Crystal & Space group & System & measured & Theory & Remark & Result \\
\hline
La$_2$SbSe & #166 & - & - & RPA@r2SCAN & - & energy relative to the P4/mmm order -11.37 meV/atom \\
FeTe (iron telluride) & #225 & - & FeTe (P63/mmc): volume 17.67 Å³/atom (diffraction) & WC & not the ground state & volume 20.2 Å³/atom \\
La$_2$Au$_3$Al$_4$Ge (lanthanum gold aluminum germanide) & #115 & -1% uniaxial strain along [100] & - & vdW-DF-cx & - & calculated band gap 0.00 eV \\
RhCoZnAl & F-43m & - & - & DFT (PBEsol) & - & bulk modulus 198 GPa \\
TiPt$_4$S$_3$Se$_7$ & #156 & - & - & GFN1-xTB (tight binding) & doubtful: it relaxed to a cell whose proportions differ from the given one's by over 8% & density of states within about 0.4 eV of the Fermi level 0.746 states/eV per atom \\
SrLi$_2$SiTe$_4$ & #23 & - & - & DFT (PBEsol) & - & lowest optical phonon at the zone centre (negative if imaginary) 46.92 cm⁻¹ \\
CaIrSn$_2$ intermetallic & #63 & - & - & SCAN & doubtful: it includes the strain energy of another functional's geometry & formation energy -0.67 eV/atom \\
nevskite (BiSe) & #164 & +1.5% shear strain between [11-20] and [0001] & - & rVV10 & - & energy relative to the unstrained cell 0.521 meV/atom; shear stress 0.368 GPa \\
K$_2$SnF$_6$ (potassium tin fluoride) & #225 & - & - & DFT (PBEsol) & doubtful & hole mass (harmonic mean over directions) 4.075 m_e \\
MoPSb & #36 & -0.8% biaxial strain in the (100) plane & - & MACE-MPA-0 (machine-learned potential) & - & volume 17.5 Å³/atom \\
CdPb$_4$S$_3$Se$_2$ & #139 & - & - & PBE0 & - & calculated smallest direct gap 1.771 eV \\
La2PtNi3 & R-3m & on the lattice of Ca2PtNi3 & - & HSE06 hybrid DFT & - & density of states within about 0.2 eV of the Fermi level 0.404 states/eV per atom; shear modulus (Hill average) 48.18 GPa; Young's modulus (Hill average) 131.5 GPa; elastic constant C11 234.9 GPa; elastic constant C12 129.3 GPa; elastic constant C13 125.0 GPa \\
SmTlTe$_2$ (samarium thallium telluride) & #166 & - & - & PBEsol+SOC & - & calculated band gap 0.00 eV \\
Fe2As2N3Br3 & P1 & on the lattice of Fe2P2N3Br3 & - & TPSSh & - & calculated smallest direct gap 1.650 eV; largest spin moment on one atom 3.586 μB \\
ScCrW$_4$ intermetallic & #8 & - & - & DFT (PBEsol) & - & density of states within about 0.2 eV of the Fermi level 0.715 states/eV per atom \\
Pb$_4$SnSe$_3$Te$_2$ & #166 & - & - & r2SCAN meta-GGA & - & formation energy -0.55 eV/atom \\